Simulation summary

Q: What does PBE0 give for tetragonal Zn<sub>2</sub>SnSe<sub>4</sub> (space group I-4)?
A: The theoretical energy gap is 2.36 eV.

Task: estimate the r2SCAN result for triclinic Cd<sub>2</sub>Zn<sub>2</sub>Hg<sub>2</sub>S<sub>3</sub>Se<sub>3</sub> (space group P1).
Answer: lattice constant a 4.129 Å, unit cell dimension b 8.314 Å, c 9.292 Å, theoretical density 5.982 g cm⁻³ and mean nearest-neighbour distance 2.467 Å

Q: What does r2SCAN+SOC give for Al2B2P3As (space group P3m1)?
A: The atomic volume is 16.5 Å3/atom.

Q: What does r2SCAN+D3(BJ) give for monoclinic C<sub>21</sub>H<sub>12</sub>OS<sub>2</sub> (space group P2/c)?
A: The lattice constant a is 16.84 Å, the unit cell dimension b is 6.360 Å, the theoretical density is 1.551 g cm⁻³, the mean nearest-neighbour distance is 1.193 Å and the cell angle beta (conventional cell) is 91.82 degrees.
As measured, C21H12OS2 (P2/c) has a = 16.974, b = 6.496, c = 7.115 Å (single crystal, 293 K, single-crystal X-ray diffraction, on the paper's own axes).

Task: estimate the r2SCAN result for cubic perovskite GeTiO<sub>3</sub>.
Answer: atomic volume 11.5 Å3/atom

Task: estimate the r2SCAN result for Zr3Co4Ge4 (space group Immm).
Answer: atomic volume 14.8 Å3/atom

Task: estimate the PBEsol+DMFT result for L12 FePd<sub>3</sub>.
Answer: largest lasting magnetic moment of any d shell in the paramagnetic regime 3.017 Bohr magnetons and largest instantaneous d-shell magnetic moment 3.121 Bohr magnetons

Q: What does OFR2 give for monoclinic Pd<sub>5</sub>PtSn<sub>8</sub> (space group P2/m)?
A: The DOS within ~0.4 eV of E<sub>F</sub> is 0.361 states/eV per atom.

Q: What does PBEsol give for Sc2Zn (space group I4/mmm)?
A: The DOS within ~0.2 eV of E<sub>F</sub> is 1.412 states/eV per atom and the mean Fermi velocity ⟨v<sub>F</sub>⟩ is 1.845 10⁵ m/s.

Task: estimate the optB88-vdW result for MoNi5 (space group P-62m).
Answer: DOS within ~0.2 eV of E<sub>F</sub> 1.133 states/eV per atom

Task: estimate the HSE12 result for monoclinic Ag<sub>2</sub>ZnSnSe<sub>3</sub>Te (space group Cm).
Answer: theoretical minimum direct band gap 0.911 eV

Q: What does HSE06 give for orthorhombic SnGe<sub>3</sub>Si<sub>6</sub> (space group Imm2)?
A: The theoretical minimum direct band gap is 0.706 eV.